DFT results

With r2SCAN meta-GGA, we obtain for Bi2HgO5 (Pbca) a B_0 of 81 GPa.

Calculations on neodymium monoantimonide (Fm-3m) with r2SCAN meta-GGA yield a B_0 of 60 GPa.

Calculations on cubic potassium tin trichloride with HSE06 hybrid DFT yield a computed minimum direct band gap of 1.08 eV.

With PBEsol+DMFT at 600 K with a fixed double counting, we obtain for YMg2Fe9 (R-3m) a spectral weight on magnetic ions normalised to the total at the poorer edge of the DMFT energy gap, assigned 0 if there is no gap or a broad band sets it of 0.00 % and an average long-lived magnetic moment of the Fe atoms from DMFT of 1.71 Bohr magnetons.

When AgF2 (Pbca) is measured, the volume is 13.59 Å³/atom (diffraction). With r2SCAN meta-GGA, we obtain for alpha-argentic fluoride (Pbca) a V/N of 13.9 Å3/atom.

Calculations on Mn2Co3Al (P-3m1) with r2SCAN meta-GGA yield a mass per unit volume of 7.63 g/cm^3, an energy relative to competing phases of 38 meV atom⁻¹, an energy of cohesion of 4.31 eV/atom and a DOS(E_F) of 0.82 per eV per atom.

With HSE06 hybrid DFT, we obtain for CaPbTe2 (P4/mmm) a computed E_gap of 1.39 eV.

With r2SCAN+rVV10, we obtain for HfZrSeS5 (Pm) a G of 24 GPa and a modulus of elasticity of 60 GPa.

With r2SCAN meta-GGA, we obtain for Sc2MgH2 (I4/mmm) a B_0 of 65 GPa.

With r2SCAN meta-GGA, we obtain for CaYRh4 (F-43m) a B_0 of 153 GPa.

With AFQMC on cohesion (against r2SCAN), we obtain for Ag2AlBO4 (I-4) a ΔE_coh (AFQMC − DFT) of -0.03 eV/atom.

With r2SCAN meta-GGA, we obtain for Zr3HgO (Cmcm) a B_0 of 145 GPa.